optB88-vdW run on 3C-SiC (No. 216), -1.6% uniaxial strain along [110] finished: effective mass of electrons = 0.30 m_e [expt.: unstrained SiC (zincblende, F-43m): electron mass 0.31 m_e]
DFT-PBEsol run on diamond cubic Sn, +1% biaxial strain in the (001) plane, other dimensions held (remark: without LO-TO splitting) finished: highest phonon wavenumber at q = 0 (without LO–TO splitting) = 179 cm-1 [expt.: Sn (diamond cubic (alpha-Sn), Fd-3m): highest zone-centre phonon 198 cm⁻¹ (film, 300 K, Raman spectroscopy)]
DFT-PBEsol run on Bi2O2Se (No. 139), +2.25% biaxial strain in the (001) plane, other dimensions held finished: energy relative to the unstrained structure = 12.40 meV atom⁻¹, avg. in-plane stress (+ = tension) = 4.855 GPa
DFT-PBEsol run on Li2PtAl (F-43m) finished: ρ_calc = 7.280 g/cc, mean nearest-neighbor separation = 2.595 Å, unit cell dimension a = 5.993 Å, average distance from the Pt site to its 8 nearest neighbors = 2.595 Å [expt.: a = 5.996 Å (diffraction)]
Stillinger-Weber (force field) run on CdHgS2 (P3m1) finished: atomic volume = 25.0 Å3/atom
DFT-PBEsol run on intermetallic LiMgRhSn (No. 216) finished: B_0 = 98 GPa
DFT-PBEsol run on HfB2 (P6/mmm), on the lattice of TiB2 (remark: doubtful) finished: c-axis Drude plasma frequency = 4.556 eV
PW91 run on antifluorite Li2Se (No. 225), at 1.5 GPa finished: computed E_g = 2.96 eV
PET-OMat-S (machine-learned potential) run on fluorite-type ScH2 (No. 225) finished: G_H = 47.84 GPa, isotropic Young's modulus in the Voigt–Reuss–Hill (VRH) scheme = 122.7 GPa, C11 = 132.5 GPa, C12 = 74.33 GPa, C44 = 66.80 GPa, ν_VRH = 0.282
PET-OMAD-S (machine-learned potential) run on GeC (R-3m), -1.2% uniaxial strain along [0001] finished: energy relative to the unstrained structure = 2.821 meV atom⁻¹, σ_uniaxial (tensile > 0) = -5.771 GPa
HSE06@PBE run on NaCl-type BaS finished: computed lowest direct bandgap = 3.147 eV [expt.: smallest direct gap 3.94 eV (NaCl structure, 2 K, at X)]
DFT (r2SCAN) run on TiWCuAl (F-43m) finished: lowest ω_opt(Γ) (< 0 if imaginary) = 164.9 cm-1, λ_e-ph = 0.277, electronic mean free path ℓ at 300 K = 3.692 nm